{"compound": "orthorhombic Ba₂BiInSe₅", "space_group": "Cmc2₁", "method": "vdW-DF2", "cell parameter a [Å]": 4.480, "unit cell dimension b [Å]": 19.973, "cell length c [Å]": 13.686, "experimental value": "a = 4.328, b = 19.117, c = 13.181 Å (293 K, diffraction, on the paper's own axes)"}
{"compound": "rhombohedral MnPSe₃ (manganese phosphorus triselenide)", "space_group": "R3̄", "method": "r2SCANh", "computed minimum direct energy gap [eV]": 2.53, "experimental value": "band gap 2.5 eV"}
{"compound": "marcasite-type osmium diphosphide", "system": "r2SCAN-optimized structure", "method": "QSGW with the vertex", "computed minimum direct energy gap [eV]": 1.64}
{"compound": "cubic indium arsenide", "space_group": "F4̄3m", "method": "LDA", "remark": "without LO-TO splitting", "highest optical phonon frequency at Γ [1/cm]": 215, "experimental value": "highest zone-centre phonon 217.4 cm⁻¹ (zincblende, 300 K, polarized micro-Raman)"}
{"compound": "rock-salt rubidium fluoride", "method": "AM05", "P-wave velocity [km/s]": 3.35, "shear wave velocity [km/s]": 1.91, "Debye temperature θ_D [K]": 221, "experimental value": "longitudinal speed of sound 3.416 km/s (rock salt, 295 K, Hill average of single-crystal constants, ultrasonic pulse), transverse speed of sound 1.82 km/s (rock salt, polycrystal), Debye temperature 228 K"}
{"compound": "hexagonal Ti₅Si₃ (pentatitanium trisilicide)", "space_group": "P6₃/mcm", "method": "r2SCAN", "spin moment at the Ti site [Bohr magnetons]": 0.00}
{"compound": "tetragonal RbSn₂Br₅", "space_group": "I4/mcm", "method": "rev-vdW-DF2", "atomic volume [A^3/atom]": 31.7}
{"compound": "tetragonal TbB₄ (terbium tetraboride)", "space_group": "P4/mbm", "method": "SCAN", "atomic volume [A^3/atom]": 10.1, "experimental value": "volume 10.22 Å³/atom (diffraction)"}
{"compound": "arcanite (potassium sulphate)", "method": "vdW-DF3-opt2", "cell parameter a [Å]": 7.418, "unit cell dimension b [Å]": 5.711, "cell length c [Å]": 9.993, "experimental value": "a = 5.77 Å (oP28, on the paper's own axes)"}
{"compound": "hexagonal La₅Ge₃", "space_group": "P6₃/mcm", "method": "vdW-DF2", "spin moment at the La site [Bohr magnetons]": 0.00}
{"compound": "triclinic Ag₆Mo₁₀O₃₃", "space_group": "P1̄", "method": "r2SCANh", "static dielectric constant ε_0": 19.7, "experimental value": "static permittivity 14 (ceramic, microwave, sintered at 500 C)"}
{"compound": "orthorhombic calcium hydride", "method": "AM05", "E_f [eV atom⁻¹]": -0.54, "experimental value": "formation enthalpy -44.5 kcal/mol (298 K)"}
{"compound": "Nd3Ni13B2", "space_group": "P6/mmm", "method": "r2SCANh", "remark": "in its own antiferromagnetic order; 4f moments left out", "net spin moment [Bohr magnetons per atom]": 0.00, "experimental value": "Nd3Ni13B2 (phase not stated): saturation moment per atom 0.381 μB (4.2 K, at 9 T)"}
{"compound": "colquiriite lithium calcium aluminum fluoride", "method": "r2SCANh", "computed E_g [eV]": 9.92, "experimental value": "band gap 12.65 eV (single crystal, synchrotron VUV reflection and luminescence excitation spectra)"}
{"compound": "orthorhombic calcium zirconate", "method": "revPBE+D3", "bulk modulus K [GPa]": 153, "experimental value": "bulk modulus 154 GPa (high-pressure diffraction)"}
{"compound": "ZrCl4", "space_group": "P2/c", "method": "HSE06", "computed E_g [eV]": 5.10}